Computed values

crystal  space group  case  theory  remark  result  measured
BaF6KV  P3m1, trigonal  neutral v_F (site 1 of 2), 27-site supercell  HSE06  doubtful  theoretical widest gap near the Fermi level 2.738 eV  -
HfMoN  P4/nmm  -  MACE-MPA-0 (machine-learned potential)  -  volume 13 Å³/atom  -
HfMn2Ta  P4/mmm, tetragonal  (110) surface, 4.3 Å slab  LDA  -  density of states within about 0.2 eV of the Fermi level 1.332 states/eV per atom; spin polarisation near the Fermi level -41.99 %; largest spin moment on one atom 1.461 μB  -
CaCu2O4Sb2Se2  P-1, triclinic  -  HSE06+D3(BJ)  -  density of states within about 0.4 eV of the Fermi level 0.250 states/eV per atom  -
RbMo3Se3  P63/m  (0001) surface, 8.9 Å film  r2SCAN  -  mean distance to the nearest neighbour 2.690 Å; distance between the film's outermost nuclei 6.814 Å; shortest distance between two atoms 2.415 Å  -
cadmium silicon phosphide chalcopyrite  -  N_P, 1 in every 16 substituted  PBEsol  -  substitution energy 0.0 eV  -
AgLaMgY  P4mm, tetragonal  (110) surface, 7.9 Å slab  MS-PBEl  doubtful: it includes the strain energy of another functional's geometry  surface energy 0.9 J/m2  -
orthorhombic AgCNS  -  -  r2SCAN  -  volume 20 Å³/atom  volume 20.16 Å³/atom (diffraction)
ReSSe7W3  P1, triclinic  -  rVV10  doubtful: the cell's symmetry or starting geometry may have kept it from a lower structure  density of states within about 0.4 eV of the Fermi level 0.218 states/eV per atom  -
VNi5  C2/m  (110) surface, 6.3 Å film  SevenNet-l3i5 (machine-learned potential)  -  surface energy 2.5 J/m2  -
Ag3LaMg3Y2  Amm2, orthorhombic  -  PBEsol  -  density of states within about 0.4 eV of the Fermi level 0.853 states/eV per atom; energy of mixing from MgLaAg and MgYAg in the P-62m structure 5.427 meV/atom  -
η-AuSn4  Ccce, orthorhombic  (100) surface, 13.1 Å slab  HSE06  -  work function 4.3 eV  -
Ca3NSb  P6_3/mmc, hexagonal  Sn_Sb, 1 in every 6 substituted  DD-RSH-CAM  -  theoretical gap between filled and empty levels 0.000 eV  -
ScPt2Zn  I-4m2  (100) surface, 3.8 Å film  r2SCAN  -  density of states within about 0.2 eV of the Fermi level 0.477 states/eV per atom  -
ordered In0.5Ga1.5S3  P1, triclinic  -  PBEsol  -  mean electron mass 0.22 m_e  -
Bi2F8Ni  -  two-dimensional structure  r2SCAN+rVV10  -  ionization energy 7.8 eV  -
O6Ta2V  P-31m, trigonal  (11-20) surface, 7.7 Å slab  PBEsol+SOC  -  net moment 0.3 μB/atom  -
AgPdSr2  Fm-3m, cubic  (110) surface, 5.3 Å slab  HISS  -  theoretical band gap 0.0 eV  -
Fe3Ta2Zr  P4/mmm, tetragonal  (110) surface, 8.6 Å slab  r2SCAN  -  surface energy 2.4 J/m2  -
AlCa3Mg2  P2/m, monoclinic  neutral V_Mg (next to 8 Ca and 6 Mg), 48-site supercell, all Δμ = 0 relative to the elemental phases  rMS-RPBEl  doubtful: it includes the strain energy of another functional's geometry  defect formation energy 0.7 eV  -
CoK2O4Sn  I-4, tetragonal  neutral V_K (site 2 of 2), 32-site supercell  TASK  -  net spin moment of the cell 13 μB; largest spin moment on one atom 2.785 μB  -
CuNiV2  P4/mmm, tetragonal  (110) surface, 5.3 Å slab  LDA  -  work function 4.5 eV  -
Ca2O3Zn  Cmc2_1, orthorhombic  P_O (4-fold site), 1 in every 24 substituted  LDA  -  net spin moment of the cell 1 μB; largest spin moment on one atom 0.387 μB  -
MoNi2  I4/mmm, tetragonal  (001) surface, 5.4 Å slab  r2SCAN+rVV10  -  work function 4.1 eV  -
AlY2Zn  P4/mmm, tetragonal  (110) surface, 7.5 Å slab  PBEsol  -  density of states within about 0.2 eV of the Fermi level 0.820 states/eV per atom  -
Al8Ti  I4/mmm, tetragonal  (001) surface, 5.8 Å slab  PBEsol  -  surface energy 1.4 J/m2  -
B4Ca2NiRh4  Fmmm, orthorhombic  Hf_Ca, 1 in every 8 substituted  r2SCAN  -  substitution energy 0.8 eV  -
Ti2MoGe6  C222  Hf substituting for Ti, 1 in 8  r2SCAN  -  density of states within about 0.4 eV of the Fermi level 0.335 states/eV per atom  -
AgCu4Zn5  P4/mmm, tetragonal  -  optB88-vdW  doubtful: it includes the strain energy of another functional's geometry  energy of formation -0.1 eV/atom  -
Cr2AlC (chromium aluminum carbide)  R3m, rhombohedral  (11-20) surface, 5.6 Å slab  HISS  doubtful  work function 4.3 eV  -
NiRu4  Immm, orthorhombic  (001) surface, 6.5 Å slab  HSE06  -  density of states within about 0.2 eV of the Fermi level 0.637 states/eV per atom  -
monoclinic tungsten diphosphide  -  Y_W, 1 in every 12 substituted  r2SCAN+SOC  -  density of states within about 0.4 eV of the Fermi level 0.316 states/eV per atom  -